Computed values

r2SCAN predicts that tetragonal Hf1 Mg1 Te4 Tl2 (P4/nbm, tetragonal) has a V/N of 34 Å^3/atom. PET-MAD-S 1.6 (machine-learned potential) predicts that Nb6GaBi (Pm-3) has a V/N of 18 Å^3/atom. Stillinger-Weber (force field) predicts that monoclinic S1 Se2 Te3 Zn6 (Pm, monoclinic) (+1.5% biaxial strain parallel to (001)) has a V/N of 26 Å^3/atom. SevenNet-l3i5 (machine-learned potential) predicts that Zr7Ni6 (R-3m) has a V/N of 17 Å^3/atom. WC gives fluorite-type CoSi2 (Fm-3m, cubic) a V/N of 13 Å^3/atom. When CoSi2 (Fm-3m) is measured, the volume is 12.87 Å³/atom (diffraction). PET-OMat-S (machine-learned potential) predicts that tetragonal Ca1 Co1 Ni1 Si2 (I-4m2, tetragonal) has a V/N of 15 Å^3/atom. r2SCAN gives tetragonal ordered Mg0.25Zn0.75Pd (P4/mmm, tetragonal) a V/N of 14 Å^3/atom. SevenNet-0 (machine-learned potential) gives rhombohedral Ni1 O3 Ti1 (R32, rhombohedral) (R32 site ordering, fraction of unlike pairs = 88%) (remark: not the ground state) a V/N of 10 Å^3/atom. Experiment gives Ni1 O3 Ti1 (R-3) a volume of 10.08 Å³/atom (diffraction). PBEsol predicts that tetragonal Ga4 Mn2 Sc1 (I4/mmm, tetragonal) has a V/N of 14 Å^3/atom. r²SCAN+D3(BJ) predicts that monoclinic ordered SiS0.5Se1.5 (C2/m, monoclinic) (C2/m site ordering, fraction of unlike pairs = 50%) has a V/N of 27 Å^3/atom. rev-vdW-DF2 predicts that 1T-Nb2CS2 (P-3m1, trigonal) has a V/N of 16 Å^3/atom. Experiment gives it a volume of 15.82 Å³/atom (diffraction). PET-MAD-S 1.6 (machine-learned potential) predicts that Hf5Al2N3 (R-3m) has a V/N of 15 Å^3/atom. Stillinger-Weber (force field) predicts that monoclinic Cd6 S4 Se1 Te1 (Cm, monoclinic) has a V/N of 27 Å^3/atom. PBEsol predicts that tetragonal Ga2 Mg1 Mn1 Ru4 (P4/mmm, tetragonal) (P4/mmm site ordering, fraction of unlike pairs = 67%) has a V/N of 13 Å^3/atom. PBEsol predicts that orthorhombic Ag1 As3 Ge2 (Imm2, orthorhombic) has a V/N of 24 Å^3/atom. MACE-MPA-0 (machine-learned potential) predicts that tetragonal Fe3 Hf4 Rh1 (P4/mmm, tetragonal) has a V/N of 16 Å^3/atom.